Calculated properties

titanium monosilicide (TiSi) in Cmmm, (100) surface, 14.5 Å film; DFT (LDA) (remark: doubtful: the k-mesh, or the interpolation on it, may be too coarse); average DOS within approximately ±0.2 eV of the Fermi level: 0.714 states/eV per atom
TiSiC2 in P63mc; PET-OMAD-S (machine-learned potential); E_f: -0.09 eV/atom
PdNiSi2 in Pmm2; DFT (LDA); average DOS within approximately ±0.2 eV of the Fermi level: 0.289 states/eV per atom; mean magnitude of the group velocity on the Fermi surface: 6.108 10⁵ m/s
tantalum disulfide (TaS2) in R-3m; DFT (LDA) (remark: doubtful: it includes the strain energy of another functional's geometry); E_f: -1.19 eV/atom; vs expt.: TaS2 (phase not stated): formation enthalpy = -84.6 kcal/mol (298 K)
ferroelectric LiTaO3 in R3c, (11-20) surface, 5.2 Å film; DFT-PBE; EA: 2.47 eV
Sn2GeSi5 in Pm, In replacing Ge, 1 in 4; DFT-PBE; calculated occupied-unoccupied gap: 0.000 eV
Cu2SeTe in Pmm2, neutral Se self-interstitial, 32-atom cell; r2SCAN+D3(BJ); average DOS within approximately ±0.4 eV of the Fermi level: 0.353 states/eV per atom
Al2O3 in R-3, (11-20) surface, 9.6 Å film; DFT-PBEsol; EA: 3.72 eV; vs expt.: Al2O3 (phase not stated): electron affinity = 1 eV
zinc-blende gallium arsenide in F-43m, (110) surface, 16.3 Å film; DFT-PBEsol; ionization energy: 4.92 eV; vs expt.: ionisation energy = 5.5 eV (zinc blende, single crystal, (110) face, cleaved in UHV)
Si6GeCSn4 in Pm; AM05 (remark: doubtful); average DOS within approximately ±0.4 eV of the Fermi level: 0.186 states/eV per atom
GeSi2N4 in Imma, neutral Si-on-N antisite defect (next to 1 Ge and 3 Si), 28-atom cell; DFT-PBEsol; average outward displacement of the defect's nearest neighbors: 0.219 Å; largest host-atom relaxation distance: 0.466 Å
NdPd2Si2 in I4/mmm, Zn replacing Pd, under +1.6% of biaxial strain in the (001) plane, 25% Zn; DFT-PBEsol; average DOS within approximately ±0.4 eV of the Fermi level: 1.474 states/eV per atom; degree of spin polarisation around EF: 70.57 %; M_tot per cell: 6.704 Bohr magnetons; largest local spin magnetic moment μ_spin: 3.007 Bohr magnetons
GaAl5AsP5 in Pmm2, neutral P-on-Al antisite defect (next to 4 P), 24-atom cell, from the pure elements; PBE+D3(BJ) (remark: doubtful: it includes the strain energy of another functional's geometry); defect formation enthalpy ΔHf: 2.93 eV
InSc3Al2N6 in P3m1, Fe substituting for Sc (site 2 of 3), 1 in 9; DFT (LDA); M_tot per cell: 5 Bohr magnetons; largest local spin magnetic moment μ_spin: 3.703 Bohr magnetons
IrMoO5 in Amm2, neutral vacant Mo site, under +1.2% of biaxial strain in the (001) plane (on the ordered crystal's own axes), 28-atom cell, from the pure elements; DFT-PBE (remark: doubtful: it includes the strain energy of another functional's geometry); defect formation enthalpy ΔHf: 8.05 eV
TiNbCN in P4/mmm; PET-MAD-S 1.6 (machine-learned potential); softest optical mode frequency at q = 0 (negative if unstable): 184.0 1/cm
B27 iron monoboride, (001) surface, 6.0 Å film; DFT (LDA); average DOS within approximately ±0.2 eV of the Fermi level: 0.682 states/eV per atom; degree of spin polarisation around EF: -50.73 %; largest local spin magnetic moment μ_spin: 1.869 Bohr magnetons
HgZnTe2 in R3m, (11-20) surface, 11.3 Å film; DFT (LDA); calculated VBM–CBM gap: 0.73 eV
bismuth telluride (Bi2Te3) in R-3m, two-dimensional crystal, 2 layers; PBE+D3(BJ); hole eff. mass (directional harmonic avg.): 0.273 m₀
RbSO2F in P21/m; PET-OMat-S (machine-learned potential); mean atomic volume: 20.9 Å3/atom; vs expt.: volume = 19.46 Å³/atom (diffraction)
Mg4ZnO5 in C2/m, (100) surface, 17.2 Å film; SCAN (remark: doubtful: it includes the strain energy of another functional's geometry); surface energy per unit area: 3.32 J m⁻²
double perovskite strontium magnesium tungstate in I4/m, (100) surface, 8.2 Å film; DFT (r2SCAN); EA: 3.41 eV
MgCdHgTe3 in Imm2, (010) surface, 6.9 Å film; PET-OMAD-S (machine-learned potential); surface energy per unit area: 0.27 J m⁻²
CuFeTi2O6 in R3, neutral vacant Ti site (site 1 of 2), 40-atom cell; DFT (r2SCAN) (remark: doubtful); M_tot per cell: 24 Bohr magnetons